Simulation summary

Compound, Space group, Case, Theory, Remark, Result, experiment
Al2AsGa2P3, "P3m1, no. 156", in the In2Al2P3As lattice, HSE06 hybrid DFT, -, calculated band gap 1.83 eV, -
wurtzite BeTe, P63mc, -, PBEsol on HSE06 bands+SOC, doubtful, one-third of the trace of the electron mobility tensor at 300 K 226.5 cm2/V·s; basal-plane electron mobility at 300 K 295.6 cm2/V·s; μe along c at 300 K 88.30 cm2/V·s; directionally averaged hole mobility at 300 K 1037 cm2/V·s; in-plane (ab) hole mobility at 300 K 1293 cm2/V·s, "BeTe (zincblende, F-43m): hole mobility = 20 cm²/(V s) (298 K)"
CdSe2Sn, "P-4m2, no. 115", -, WC, -, average volume per atom 32.3 Å3/atom, -
α-MgH2, P42/mnm, -1% uniaxial strain along [110], PBE0, -, calculated band gap 5.48 eV, -
AlInP2, "P3m1, no. 156", "-4.5% (0001) biaxial strain, out-of-plane dimension fixed", GFN1-xTB (tight binding), -, E_strain 54.54 meV atom⁻¹; mean in-plane stress σ∥ (positive = tensile) -9.053 GPa, -
zinc-blende AlP, F-43m, +0.75% shear strain between [001] and [110], GGA-PBEsol, -, E_strain 0.213 meV atom⁻¹; shear stress τ 0.444 GPa, -
zinc blende AlAs, "F-43m, no. 216", ε_biax = -1.6% in the (110) plane, PET-OMat-S (machine-learned potential), -, average volume per atom 23.0 Å3/atom, unstrained AlAs (F-43m): volume = 22.67 Å³/atom (diffraction)
GeTa, "P63/mmc, no. 194", -, MACE-MPA-0 (machine-learned potential), -, formation enthalpy 0.42 eV per atom, -